r2SCAN+rVV10 run on BiAsO4 (bismuth orthoarsenate) (C2/c) finished: volume per atom = 11.2 Å³/atom [experimental value: BiAsO4 (P21/c): volume = 13.35 Å³/atom (diffraction)]
r²SCAN run on MgRh4ZnTe2 (P4mm) finished: bulk modulus K = 37 GPa
r2SCAN+rVV10 run on Pt7Au3Se20 (P2/m) finished: volume per atom = 20.8 Å³/atom
r²SCAN run on LaO(NO3) (P-62m) finished: calculated smallest direct band-gap energy Eg,dir = 2.29 eV
HSE run on Be3Al2Si3As8 (P-4), spin polarisation off finished: ΔEf = -0.35 eV per atom
r²SCAN run on Al8B4C3 (R-3c) finished: G = 137 GPa, modulus of elasticity in tension = 319 GPa
r²SCAN run on low-temperature phase manganese bismuthide (P6_3/mmc), (11-21) slab (remark: perhaps lowered by a distortion) finished: surface energy = 0.71 J m⁻²
r2SCAN, harmonic run on Zr (zirconium) (Cmcm) finished: lowest Γ-point optical phonon frequency (r2SCAN, negative if imaginary) = 51 cm-1, maximum Γ-point phonon frequency ω_max (r²SCAN, no non-analytic term correction) = 162 cm-1, softest cell-doubling zone-boundary phonon in r2SCAN (imaginary frequencies given as negative) = 29 cm-1, r2SCAN most negative phonon frequency (0 if no imaginary modes) = 0 cm-1, upper limit of the r2SCAN phonon spectrum = 203 cm-1, mean vibrational frequency from the r²SCAN functional = 123 cm-1
HSE06+D3 run on In12SnSi11Se36 (P3m1) finished: mass density = 5.40 g/cm^3
r²SCAN run on BiO2 (dibismuth tetroxide) (Pna2_1) finished: energy gain upon hole self-trapping = 0.23 eV, self-trapped hole level depth = 0.57 eV
r²SCAN run on Nb2ReRuAu2 (Pmma), (100) slab (remark: on (100), O next to Nb, H to Nb and Re) finished: r²SCAN barrier height ΔE‡ for dissociating adsorbed H2O = 0.42 eV, r2SCAN saddle-point energy for H2O dissociation = -0.51 eV, H2O dissociated-state energy with the fragments next to each other (r2SCAN meta-GGA) = -2.05 eV
r²SCAN run on CaCu5-type lanthanum pentanickel, (21-30) slab finished: electron work function = 3.49 eV [experimental value: LaNi5 (phase not stated): work function = 3.47 eV (1200 to 1450 K, thermionic, at maximum emission current, thermionic emission)]
r²SCAN run on Ba8Zn4TaW3O24 (Pm-3m) finished: volume per atom = 13.5 Å³/atom
r2SCAN+rVV10 run on K2MoO(O2)F4 (Cmc2_1) finished: ΔEf = -2.46 eV per atom
r²SCAN run on Nd2PdO4 (P2_1/c), spin polarisation off finished: volume per atom = 14.5 Å³/atom
r²SCAN run on thortveitite-type YPS finished: volume per atom = 13.0 Å³/atom [experimental value: volume = 12.92 Å³/atom (280 K, diffraction)]
RPBE run on Co4GeP3 (P2_1/m), (100) slab finished: H adsorption energy (RPBE) = -0.21 eV
r²SCAN run on CaTiN2 (Cmc21), (150) surface finished: surface energy = 1.26 J m⁻²
r²SCAN run on Be2SiC2 (P4_2/nmc) finished: mass density = 2.84 g/cm^3, decomposition energy (negative if stable) = 187 meV/atom, cohesive energy (E_coh) = 5.61 eV per atom
LDA run on Sc4Zr2Cu8Be12Zn3 (I4/mmm) finished: ΔEf = -0.26 eV per atom
r²SCAN run on Ge2Nb3Te5 (Pm-3m) finished: volume per atom = 23.0 Å³/atom
HSE run on BeGe20Si10N40 (Pm) finished: calculated band gap = 4.25 eV
r²SCAN run on ScCoGa5 (P4/mmm), (001) surface, no spin finished: surface energy = 1.24 J m⁻²
r²SCAN run on Sc3Ni2Si2I (P6_3/mmc) finished: net magnetization = 0.00 μB/atom